D024 ZrPd3
functional: optB88-vdW
cell volume per atom: 16.3 Å^3/atom
experiment: volume 15.74 Å³/atom (diffraction)